formula  space group  system  functional  remark  result  experiment
Pb1 Se1 Te1 Zn1  Pmm2  -  BLYP+D3  -  calculated band gap 0.00 eV  -
Sn3Si2C3  P3m1  -  PET-OMat-S (machine-learned potential)  -  volume 17.7 Å³ per atom  -
Co2 Pd1 Si6  I4/mmm  -  SevenNet-0 (machine-learned potential)  -  bulk elastic modulus 131 GPa  -
Ag1 Cr1 Se2  R3m  -3% biaxial strain parallel to (11-20)  GGA-PBE  -  volume 20.8 Å³ per atom  unstrained Ag1 Cr1 Se2 (R3m): volume = 20.66 Å³/atom (4 K, diffraction)
Al1 Ru1 Ti2  P4/mmm  -  LDA  -  electronic DOS in a window of about ±0.2 eV centered on the Fermi energy 1.039 states/eV per atom; average band velocity magnitude at E_F 2.137 10⁵ m/s  -
Ca1 Na1  P4/mmm  constrained to the SrCa lattice  SevenNet-0 (machine-learned potential)  without LO-TO splitting  highest optical phonon frequency at Γ 99 cm⁻¹  -
Ge1 O4 Si1  C2  -  r²SCAN  -  calculated band gap 5.01 eV  -
Cd1 Cl2  -  sheet  GGA-PBE  -  calculated direct band gap 3.889 eV  -